DFT results

Y₂MnIr₄Si₃ (P4̄m2, No. 115), lanthanum at the yttrium position, substituted fraction x = 1/8; BEEF-vdW (remark: not the ground state; doubtful: it includes the strain energy of another functional's geometry); substitution energy: 0.18 eV
ordered Rb₀.₇₅K₀.₂₅Na₀.₅Li₀.₅Te (Fmm2, No. 42); TASK (remark: doubtful); hole mass (harmonic mean over directions): 1.198 m_e
PdCr₂Te₄ (I4₁/amd, No. 141), manganese at the chromium position, substituted fraction x = 1/8; HSE; density of states within about 0.4 eV of the Fermi level: 0.384 states/eV per atom; spin polarisation near the Fermi level: -16.14 %; net spin moment of the cell: 22.91 μB; largest spin moment on one atom: 4.201 μB
Zr₂Pt₃S₅Se₅ (P3m1, No. 156); HSEsol; computed widest gap near the Fermi level: 0.522 eV; computed gap between filled and empty levels: 0.522 eV
SrAgBiSe3 (P21/m), (010) surface, 6.3 Å film; LDA (remark: doubtful: it includes the strain energy of another functional's geometry); surface energy: 0.69 J/m2
MoCoNi2Si5 (I-4m2), neutral Mo-on-Co antisite, 45-atom cell, from the pure elements; r2SCAN-L (remark: doubtful: it includes the strain energy of another functional's geometry); formation energy: 2.08 eV
Ta3Sn (Pm-3n), Ir substituting for Sn, 1 in 8; HSE; density of states within about 0.4 eV of the Fermi level: 0.731 states/eV per atom
Ta4Ru (I4/m), (110) surface, 5.1 Å film; r²SCAN; mean distance to the nearest neighbour: 2.687 Å; distance between the film's outermost nuclei: 3.650 Å; shortest distance between two atoms: 2.647 Å
Ti₂MnTe₆ (C2/m, No. 12), 2D sheet, thickness 1 layer; rVV10; cleavage energy: 0.45 J/m2
VWAl (P3m1), (11-20) surface, 10.8 Å film; GGA-PBEsol; density of states within about 0.2 eV of the Fermi level: 0.861 states/eV per atom
L10 NiCu (P4/mmm, No. 123), palladium at the nickel position, substituted fraction x = 1/16; SevenNet-l3i5 (machine-learned potential); substitution energy: -0.41 eV
Ru₂CuAl₆ (C2/m, No. 12), (100) surface, 12.5 Å thick film; r²SCAN; work function: 3.98 eV
ScCo3B2 (P6/mmm); GGA-PBEsol; density of states within about 0.4 eV of the Fermi level: 0.605 states/eV per atom
ordered Mo₀.₅W₀.₅Ru₂Ni₂ (Amm2, No. 38); MS2 (remark: doubtful: it includes the strain energy of another functional's geometry); energy of mixing from MoRu2Ni2 and WRu2Ni2 in the I4mm structure: -0.016 meV/atom
ZrTi₂Te₄ (C2/m, No. 12); PET-MAD-S 1.6 (machine-learned potential); lowest optical phonon at the zone centre (negative if imaginary): 67.80 cm⁻¹
KCdFBr₂ (P2₁/m, No. 11); HSE; density: 3.713 g/cm³; mean distance to the nearest neighbour: 2.499 Å; lattice constant a: 7.581 Å; lattice constant b: 4.136 Å; lattice constant c: 9.995 Å; β of the conventional cell: 109.5 °
Ti₃NSe (Cmcm, No. 63), (110) surface, 6.1 Å thick film; GGA-PBEsol; surface energy: 1.86 J/m2
NiS₆F₂ (C2/m, No. 12), 2D sheet, 2-layer; HSE (remark: not the ground state; doubtful: the k-points may have missed a band edge, or a crossing of bands); computed band gap: 2.49 eV
USSe (Pnma); rev-vdW-DF2; net magnetic moment: 0.66 μB/atom; vs observed: saturation moment per atom = 0.3633 μB (2 K, SQUID magnetometry)
AsP₃, lead at the arsenic position in a sheet, substituted fraction x = 1/12; r²SCAN (remark: doubtful); electron affinity: 5.32 eV
Fe₄CoGa (P4/mmm, No. 123), tin at the gallium position, substituted fraction x = 1/4; BLYP; density of states within about 0.4 eV of the Fermi level: 0.874 states/eV per atom; spin polarisation near the Fermi level: -42.10 %; net spin moment of the cell: 42.71 μB; largest spin moment on one atom: 2.622 μB
ScAuIn (P6̄m2, No. 187), (112̄0) surface, 7.0 Å thick film; LDA; work function: 4.18 eV
TaPd (P4/nmm), Pb substituting for Pd, 1 in 16; r²SCAN; substitution energy: 2.23 eV
Ga₄NP₂As (Cm, No. 8), (010) surface, 7.4 Å thick film; HSE12; electron affinity: 3.50 eV